Calculated properties

Q: What does DFT-PBEsol give for In2Ga2BN5 in I-4m2?
A: The formation energy is -0.17 eV/atom.

Experimentally, Au1 Ca1 P1 (P63/mmc) has a volume of 20.47 Å³/atom (diffraction).
Task: estimate the MS-B86bl result for Au1 Ca1 P1 in No. 63.
Answer: volume 21.3 Å³/atom

Task: estimate the PET-OMAD-S (machine-learned potential) result for Al5 Rh1 Ru4 in No. 83.
Answer: lowest optical phonon at the zone centre (negative if imaginary) 130.2 cm⁻¹

Task: estimate the rev-vdW-DF2 result for C3 Ca3 Se1 in No. 187 (uniaxially strained by -2.25% along [0001]).
Answer: energy relative to the unstrained cell 3.851 meV/atom and uniaxial stress, positive in tension -2.909 GPa

Q: What does rVV10 give for Pt3 S2 Se3 Te1 in No. 8 (remark: without LO-TO splitting)?
A: The highest zone-center phonon frequency is 291 cm-1.

Q: What does DFT-PBEsol give for Al1 Mg2 Rh4 Si1 in No. 123?
A: The elastic constant C33 is 322.1 GPa, the elastic constant C44 is 95.17 GPa, the Poisson's ratio (Hill average) is 0.272, the longitudinal speed of sound in a polycrystal is 6.308 km/s, the transverse speed of sound in a polycrystal is 3.528 km/s and the elastic Debye temperature is 492.8 K.

Task: estimate the MACE-MPA-0 (machine-learned potential) result for WMnMoAl in F-43m (on the lattice of WMnFeAl).
Answer: lowest optical phonon at the zone centre (negative if imaginary) 209.2 cm⁻¹

Q: What does DFT-r2SCAN give for Cd1 Mg1 P4 Si2 in No. 82?
A: The formation energy is -0.41 eV/atom.

Task: estimate the SG4 result for Ag1 Au1 Ga2 Zr8 in No. 89.
Answer: density of states within about 0.4 eV of the Fermi level 1.152 states/eV per atom and energy of mixing from Zr4AgGa and Zr4AuGa in the I422 structure 0.855 meV/atom

Q: What does N12 give for Ag2 Cd1 Te4 V1 in No. 121 (-1.5% strain along [001], no Poisson relaxation)?
A: The net magnetic moment is 0.12 μB/atom.

Task: estimate the DFT-r2SCAN result for As1 Ge2 Hg2 P3 in No. 5.
Answer: lowest optical phonon at the zone centre (negative if imaginary) 35.12 cm⁻¹

Q: What does PBE0+SOC give for ZnPbF6 in R-3 (+1% uniaxial strain along [1-100])?
A: The lowest optical phonon at the zone centre (negative if imaginary) is 86.36 cm⁻¹.

Q: What does DFT-r2SCAN give for Al2 Nb3 Ta1 V6 in No. 160?
A: The density of states within about 0.4 eV of the Fermi level is 1.044 states/eV per atom, the highest zone-centre vibration of the computed cell is 457.0 cm⁻¹ and the energy of mixing from Nb2V3Al and Ta2V3Al in the R-3m structure is 0.329 meV/atom.

Measurements on Mg0.5Zn0.5O (alloy) find a band gap of 4.5 eV (film, metastable solid solution).
Q: What does HSE12s give for MgZnO2 in I41/amd (-2.4% uniaxial strain along [001])?
A: The theoretical band gap is 4.40 eV.

Q: What does SevenNet-0 (machine-learned potential) give for MgTaIrZn in F-43m?
A: The volume is 16.1 Å³/atom.

Task: estimate the DFT-HSE06 result for Rh4 Ta3 V1 in No. 139.
Answer: theoretical band gap 0.00 eV

Q: What does DFT-PBEsol give for Pb1 Se3 Te1 Zn3 in No. 160?
A: The formation energy is -0.46 eV/atom.

Q: What does DFT-HSE06 give for Zr3CoNi2Ga3 in P-62m?
A: The density of states within about 0.2 eV of the Fermi level is 0.380 states/eV per atom.

Task: estimate the DFT-PBEsol result for Mn1 Ni1 Y1 Zn1 in No. 160.
Answer: formation energy -0.10 eV/atom

Q: What does SevenNet-0 (machine-learned potential) give for MoPt3 in Pmmn?
A: The volume is 15.6 Å³/atom.

Task: estimate the DFT (LDA) result for Ag2 Hg1 I4 in No. 111.
Answer: hole mass (harmonic mean over directions) 0.416 m_e

Q: What does DFT-PBEsol give for Bi1 La1 S1 Sr1 in No. 160?
A: The formation energy is -1.51 eV/atom.

Q: What does SevenNet-0 (machine-learned potential) give for Al1 Nb1 O4 in No. 30 (uniaxially strained by +1.6% along [100])?
A: The lowest optical phonon at the zone centre (negative if imaginary) is 118.4 cm⁻¹.

Task: estimate the PBEsol+U result for Al6 O12 W1 in No. 148 (remark: doubtful).
Answer: mean electron effective mass 5.92 m_e